Formula  Symmetry  System  Method  Result  observed
GaAlBP$_3$  No. 156  -  HSE06 hybrid DFT  theoretical max. energy gap near E$_F$ 1.236 eV; theoretical energy gap between occupied and unoccupied states 1.236 eV  -
zircon-type ScVO4  I41/amd  W substituting for Sc, 1 in 6  HSE06 hybrid DFT  theoretical max. energy gap near E$_F$ 1.909 eV; theoretical energy gap between occupied and unoccupied states 0.980 eV; total spin moment m$_s$ of the cell 3 μ_B; largest on-site spin moment 1.278 μ_B  undoped ScVO4 (I41/amd): optical gap 3.49 eV (77 K, lowest band of the luminescence excitation spectrum)
MgSnZn2O4  Pmm2  -  MGGAC  theoretical max. energy gap near E$_F$ 1.644 eV; theoretical energy gap between occupied and unoccupied states 1.644 eV  -
barium bismuth sulfide (Ba$_4$Bi$_2$S)  No. 12  -  GW (G₀W₀@r²SCAN)  theoretical max. energy gap near E$_F$ 0.808 eV; theoretical energy gap between occupied and unoccupied states 0.808 eV  -